Simulation summary

According to DFT (PBEsol), a γ-MoNi3(100) slab (8.4-Å-thick slab) has a work function of 5.11 eV. According to DFT-LDA, the (10-10) surface of Mg10CdPb (space group P-62m) (9.5 Å film) has a work function of 3.10 eV. At the DFT (PBE) level, a Sb3In2(10-11) slab (space group P-3m1) (14.3-Å-thick slab) shows a work function of 4.23 eV. According to DFT (PBEsol), the (100) surface of Ni3Sn (space group Pmmn) (6.3 Å film) has a work function of 4.86 eV. In the lab, MoTe2 (2H, P63/mmc) shows a work function of 4.8 eV ((001) face, 300 K, photoelectron spectroscopy). At the DFT (PBE) level, the (001) surface of MoTe2 (space group Pa-3) (6.8 Å film) (remark: doubtful: the cells may differ in a second way, such as a distortion that only some of them made, so their differences needn't come from the stated change) shows a work function of 4.32 eV. According to DFT (PBEsol), the (101) surface of Hf2Ga (space group I4/mcm) (6.2 Å film) has a work function of 3.86 eV. According to DFT-LDA, a thin (100)-oriented layer of TaW (roughly 11 angstroms thick) has a work function of 4.31 eV. According to r²SCAN+rVV10, an orthorhombic PdGe(010) slab (7.1-Å-thick slab) has a work function of 4.61 eV. According to DFT (PBEsol), a CaAg(001) slab (space group Cmcm) (4.6-Å-thick slab) has a work function of 3.17 eV. According to DFT (PBEsol), a FeTi2S4(001) slab (space group C2/m) (5.1-Å-thick slab) (remark: doubtful) has a work function of 5.15 eV. According to BLYP, a PdNiGe2(010) slab (space group Pmc21) (18.0-Å-thick slab) has a work function of 4.04 eV. At the DFT (PBEsol) level, a HfTiGe2Si2(110) slab (space group F222) (6.4-Å-thick slab) shows a work function of 4.64 eV.